Computed values

| compound | space group | system | functional | remark | result | expt. |
|---|---|---|---|---|---|---|
| zinc-blende CdS | F-43m | - | GGA-PBE | doubtful | mean electron mass 0.12 electron masses | CdS (phase not stated): electron mass 0.21 m_e (weighted average over directions) |
| orthorhombic MgZnF₄ | Cmmm, no. 65 | - | GGA-PBE | without LO-TO splitting | top optical phonon 491 cm⁻¹ | - |
| trigonal CdZnO₂ | P3m1, no. 156 | - | RPBE | - | energy of formation -1.26 eV per atom | - |
| monoclinic IrNi₇Si₈ | Cm, no. 8 | - | GGA-PBEsol | - | shortest distance from Si to its first shell of neighbours 2.246 Å; longest distance from Si to its first shell of neighbours 2.714 Å | - |
| tetragonal SrPbHf₂O₆ | P4/mmm, no. 123 | - | SevenNet-0 (machine-learned potential) | - | bulk modulus 167 GPa | - |
| SnPtS4 | P-3m1 | +2% biaxial strain in the (0001) plane | HSE | - | calculated band gap 0.99 eV | - |
| CdZrO3 | R3c | +3% uniaxial strain along [1-100] | GGA-PBE | - | mean electron mass 0.42 electron masses | - |
| Mo (molybdenum) | - | pressurized to 6 GPa | GGA-PBEsol | - | density of states within about 0.2 eV of the Fermi level 0.612 states/eV per atom; mean Fermi velocity 8.217 10⁵ m/s; Drude plasma energy (mean over directions) 9.034 eV; resistivity times mean free path, ρλ (mean over directions) 5.734 10⁻¹⁶ Ω m² | Mo (Im-3m): product of resistivity and mean free path 6.2 10⁻¹⁶ Ω m² (film, 295 K, by Fuchs' model, Fuchs-Sondheimer fit of resistivity against thickness); Mo (Im-3m) at ambient pressure: plasma energy 5.78 eV (from infrared Drude fit, optical) |
| orthorhombic Cd₄ZnS₅ | Imm2, no. 44 | - | GGA-PBE | - | energy of formation -0.68 eV per atom | - |
| monoclinic GeSiO₄ | P2₁, no. 4 | - | PBE+D3(BJ) | - | volume 13.3 Å³ per atom | - |
| monoclinic SiCO₄ | P2, no. 3 | (010)-plane biaxial strain: -3.6% | GGA-PBEsol | - | mean electron mass 0.59 electron masses | - |
| fluorite-type Al₂Cu | Fm-3m, no. 225 | pressurized to 20 GPa | r²SCAN | - | volume 13.7 Å³ per atom | Al2Cu (I4/mcm) at ambient pressure: volume 14.96 Å³/atom (diffraction) |